Calculated properties

TaNbAsP (Cm), ε_[010] = +2.4%, uniaxial by r²SCAN => energy relative to the unstrained structure 6.004 meV atom⁻¹, σ (uniaxial, tension positive) 5.063 GPa
CdPb₆Se₂Te₅ (R3m) by LDA => enthalpy of formation -0.18 eV atom⁻¹
lead cadmium bromide (PbCdBr₄) (P2/m) by rev-vdW-DF2 => electron effective mass m* 0.68 mₑ
CoCu (C2/m), C2/m order by EAM (force field) => VRH shear modulus G 60.65 GPa, VRH Young's modulus 158.5 GPa, highest Gamma-point phonon wavenumber of the calculated cell 301.4 1/cm, relative energy vs. Cm ordering 0.398 meV atom⁻¹, νH 0.306, polycrystalline longitudinal sound velocity 4.950 km/s
18H-SiC, +1% (112̄0) biaxial strain by Tersoff (force field) => mean atomic volume 10.3 Å^3/atom [experiment: unstrained SiC (24-layer polytype, R3m): volume 10.37 Å³/atom (diffraction)]
Ni₆CSn₂ (P6̄2m) by PBE => mass density 8.843 g cm⁻³, mean distance to the closest neighbouring atom 2.276 angstrom, lattice constant a 6.582 angstrom, lattice constant c 3.011 angstrom, ⟨dNN⟩ (C site, 9-fold coordination) 2.156 angstrom
copper aluminum chromium selenide (CuAlCr₂Se₆) (R3) by SevenNet-0 (machine-learned potential) => enthalpy of formation -0.52 eV atom⁻¹
cobalt platinum iridium silicide (CoPtIr₂Si₄) (Pm) by PBE => DOS within ~0.2 eV of EF 0.269 states/eV per atom